DFT results

Q: What does LDA give for the (110) face of SC16 AsGa (7.3 Å thin film) (remark: doubtful: the cells may differ in a second way, such as a distortion that only some of them made, so their differences needn't come from the stated change)?
A: The ionization energy is 5.04 eV.
Experimentally, AsGa (F-43m) has an ionisation energy of 5.47 eV ((110) face).

Task: estimate the PBE result for an ultrathin sheet of In6S5Te (remark: doubtful).
Answer: ionization energy 6.29 eV

Q: What does r2SCAN give for the (010) face of Al2B2N3P (Cm) (4.0 Å thin film)?
A: The ionization energy is 5.19 eV.

Q: What does rev-vdW-DF2 give for an ultrathin sheet of MoSeTe (P3m1) (2-layer-thick film) (remark: doubtful)?
A: The ionization energy is 5.73 eV.

Q: What does PBEsol give for the (11-20) face of ordered AlAs0.5Sb0.5 (R3m) (8.4 Å thin film)?
A: The ionization energy is 5.09 eV.

Task: estimate the vdW-DF-cx result for the (010) surface of Hg2Zn3S4Se (Imm2) (7.9 Å film).
Answer: ionization energy 5.38 eV

Q: What does HSE06@PBE give for the (110) face of cubic ILi (10.6 Å thin film)?
A: The ionization energy is 6.42 eV.
Experimentally, ILi (Fm-3m) has an ionisation energy of 7.3 eV (photoemission threshold).

Q: What does PBEsol give for the (001) surface of Ge2Si3 (C2/m) (10.6 Å film, hydrogen-capped)?
A: The ionization energy is 4.85 eV.